Computed values

hafnium germanate (space group I41/a) / PBE0 / theoretical E_gap: 7.00 eV
LiPdSn2 (space group R3m) / r2SCAN / theoretical E_gap: 0.00 eV
AgMg2InTe4 (space group I-42m) / an optimally tuned hybrid with spin-orbit coupling / theoretical E_gap: 2.28 eV
hexagonal GST147 (space group P-3m1) / HSE06 / theoretical E_gap: 0.50 eV; vs expt.: GeSb4Te7 (amorphous): optical gap 0.5 eV (film, optical transmission)
wurtzite-derived Mg2PN3 / an optimally tuned hybrid / theoretical E_gap: 5.99 eV; vs expt.: band gap 5.3 eV (powder, N K-edge X-ray emission and absorption spectroscopy)
PbGe2I6 (space group P-31m) / G0W0 with spin-orbit coupling / theoretical E_gap: 2.63 eV
LiSiB (space group P63mc) / HSE06 / theoretical E_gap: 1.29 eV
Pb2Sn2P3 (space group R-3m) / r²SCAN+rVV10 / theoretical E_gap: 0.00 eV